Computed values

[r2SCAN meta-GGA] calcium rhodium phosphide (Ca4RhP) (space group #123): magnetic moment per atom = 0.08 μB/atom
[r2SCAN meta-GGA] Gd2Ge2O7 (space group #92): magnetic moment per atom = 0.00 μB/atom
[r2SCAN meta-GGA] CrMnNi2 (space group I4/mmm): magnetic moment per atom = 0.00 μB/atom
[r2SCAN meta-GGA] strontium chromium nitride (SrCrN2) (space group #64): magnetic moment per atom = 0.00 μB/atom
[r2SCAN+rVV10] lanthanum ruthenium iodide (La2Ru2I) (space group #194): magnetic moment per atom = 0.25 μB/atom
[r2SCAN+rVV10] technetium bromide (TcBr3) (space group #193): magnetic moment per atom = 0.00 μB/atom
[r2SCAN meta-GGA] La2CrPd3As4 (space group P-4m2): magnetic moment per atom = 0.38 μB/atom
[r2SCAN+U] Mn4(PO4)3 (space group #9): magnetic moment per atom = 0.74 μB/atom
[r2SCAN meta-GGA] RbPuO(PO4) (space group C2/c): magnetic moment per atom = 0.50 μB/atom
[r2SCAN meta-GGA] Zr-Fe-In compound Zr6FeIn2 (space group #189): magnetic moment per atom = 0.00 μB/atom
[r2SCAN+U] tungsten molybdenum oxide (W4MoO12) (space group #1): magnetic moment per atom = 0.00 μB/atom
[r2SCAN+U] sodium lithium neptunium bromide (Na2LiNpBr6) (space group #146): magnetic moment per atom = 0.40 μB/atom
[r2SCAN+rVV10] InUI6 (space group C2/m): magnetic moment per atom = 0.37 μB/atom
[r2SCAN+rVV10] actinium uranium sulfide (Ac3US7) (space group #63): magnetic moment per atom = 0.00 μB/atom
[r2SCAN+U] manganese fluoride (MnF3) (space group #15): magnetic moment per atom = 1.00 μB/atom
[r2SCAN meta-GGA] neptunium germanide (NpGe3) (space group #221): magnetic moment per atom = 0.00 μB/atom
[r2SCAN meta-GGA] Ti-Cr-Pt compound Ti2CrPt (space group #123): magnetic moment per atom = 0.10 μB/atom
[r2SCAN+U+rVV10] MnSb2H4F16 (space group #2): magnetic moment per atom = 0.22 μB/atom
[r2SCAN meta-GGA] Mn4Ga2CN (space group P-3m1): magnetic moment per atom = 0.00 μB/atom
[r2SCAN+rVV10] ordered RuI1.5Cl1.5 (space group #6): magnetic moment per atom = 0.00 μB/atom
[r2SCAN meta-GGA] RbNi(CN)2Cl (space group I4/mmm): magnetic moment per atom = 0.00 μB/atom
[r2SCAN meta-GGA] europium iridium germanide (EuIrGe3) (space group #107): magnetic moment per atom = 0.00 μB/atom; vs observed: saturation moment per atom 1.4 μB (single crystal, in a saturating field, high-field magnetization)
[r2SCAN meta-GGA] Fe3Pt (space group I4/mmm): magnetic moment per atom = 2.33 μB/atom; vs observed: Fe3Pt (Cu3Au type, Pm-3m): saturation moment per atom 2.24 μB (0 K, ordered state)
[r2SCAN+U+rVV10] potassium lead iron bromide (KPbFe2Br8) (space group #12): magnetic moment per atom = 0.00 μB/atom